First-principles data

Boltzmann equation in r²SCAN+rVV10 gives hexagonal gadolinium nickel chloride Gd<sub>2</sub>Ni<sub>2</sub>Cl (space group P6<sub>3</sub>/mmc) (temperature: 300) (remark: without scattering by electrons or spins; metallic, and in good metals electrons carry most of the heat; the lattice part leaves out scattering by electrons, so may be too high) a mean lattice thermal conductivity in r2SCAN with dispersion forces at 300 K of 1.63 W/(m K), a lattice thermal conductivity in its worst direction at 300 K by the Boltzmann equation in r2SCAN of 0.60 W/(m K) and a ratio of the best direction's lattice thermal conductivity to the worst's at 300 K by the Boltzmann equation in r2SCAN of 3.55.
r²SCAN+rVV10 gives h-BN (space group P63/mmc) a volume of 9 Å³/atom. In experiments on it, the volume is 9.04 Å³/atom (diffraction).
r²SCAN gives TlSe-type thallium indium ditelluride a volume of 34 Å³/atom. When it is measured, the volume is 32.38 Å³/atom (diffraction).
Meep, on r²SCAN+rVV10 with the gap of HSE06 predicts that SiAs4Se8 (space group F-43m) has a wire-grid extinction ratio at 193 nm of 14.2 dB and a wire-grid transmittance at 193 nm of 28 %.
Boltzmann equation in r²SCAN predicts that orthorhombic hafnium tungsten nitride Hf<sub>3</sub>WN<sub>6</sub> (space group Cmc2<sub>1</sub>) has a share of the lattice thermal conductivity that is tunnelling between modes at 300 K by the Boltzmann equation in r2SCAN of 6.00 %, a ratio of the best direction's lattice thermal conductivity to the worst's at 300 K by the Boltzmann equation in r2SCAN of 1.74, a lattice thermal conductivity in its worst direction at 300 K by the Boltzmann equation in r2SCAN of 4.14 W/(m K), a mean width of the phonons, as a share of their frequency, at 300 K by the Boltzmann equation in r2SCAN of 1.60 % and a mean lattice thermal conductivity in r2SCAN at 300 K of 5.94 W/(m K).
r²SCAN predicts that monoclinic thorium tellurite (space group P2<sub>1</sub>/c) has a shear modulus of 26 GPa and a Young's modulus of 66 GPa.
r²SCAN predicts that the (101) facet of monoclinic scandium titanium nitride Sc<sub>2</sub>Ti<sub>2</sub>N<sub>3</sub> (space group C2/m) has a work function of 3.0 eV.
PBEsol gives Zr<sub>2</sub>AlN MAX phase a net moment of 0.0 μB/atom.
r²SCAN predicts that the (101) surface of Ba4In2O (space group I41/amd) has a work function of 2.1 eV.
r²SCAN+rVV10 gives Si8Te7S (space group R3m) an energy of formation of 0.2 eV/atom.
r²SCANh predicts that orthorhombic mercury cadmium selenide HgCd<sub>2</sub>Se<sub>3</sub> (space group Fdd2) has a calculated band gap of 0.9 eV.
r²SCAN, at 300 K with vibrations gives hexagonal Gd<sub>2</sub>CCl (space group P6<sub>3</sub>/mmc) a volume at 300 K with vibrations by r2SCAN of 20.56 Å³ per atom.
r²SCAN predicts that monoclinic praseodymium iridium oxide Pr<sub>5</sub>Ir<sub>2</sub>O<sub>12</sub> (space group C2/m) has a density of 7.44 g/cm³ and an energy above competing phases of -29 meV/atom.
r²SCAN+rVV10 predicts that hexagonal indium aluminum oxide InAlO<sub>3</sub> (space group P6<sub>3</sub>/mmc) has a net moment of 0.0 μB/atom.
r²SCAN gives the (210) facet of cubic HfMnCo<sub>4</sub> intermetallic (space group F-43m) a work function of 3.9 eV.
r²SCAN gives the (10-1) surface of monoclinic UFeGe (space group P21/m) a work function of 4.2 eV.